K3Cr2P3S12 [P21/c]
functional: r2SCAN+D3
theoretical least direct gap: 2.18 eV

CuAs2O4 [P42/mbc]
functional: vdW-DF3-opt2
spin moment of Cu: 0.62 μB

Nb
functional: r2SCAN+D3
net moment: 0.0 μB per atom

tetragonal Nd10OSe14 [I4_1/acd]
functional: DFT-PBEsol
energy of formation: -2.0 eV per atom

Pb7O4(BO3)Br3 [C2/c]
functional: optB86b-vdW
lattice constant a: 16.232 Å
lattice constant b: 8.985 Å
lattice constant c: 21.338 Å
cell angle β: 97.06 degrees

demicheleite-(Br) (BiSBr) [Pnma], on the r2SCAN+rVV10 structure
functional: G0W0@r2SCAN
theoretical least direct gap: 3.02 eV
lab value: BiSBr (Pnma): smallest direct gap = 2.03 eV (film, photothermal deflection spectroscopy)

alpha-MnMoO4
functional: DFT-PBE
lattice constant a: 10.539 Å
lattice constant b: 9.567 Å
lattice constant c: 7.164 Å
cell angle β: 106.26 degrees
lab value: a = 10.469, b = 9.516, c = 7.143 Å (single crystal, single-crystal X-ray diffraction, on the paper's own axes)

brucite Mg(OH)2 [P-3m1]
functional: PET-MAD (a learned potential that was trained on r2SCAN), at its own relaxed structure and not DFT's
energy of formation: -1.9 eV per atom
lab value: formation enthalpy = -924.54 kJ/mol (298.15 K)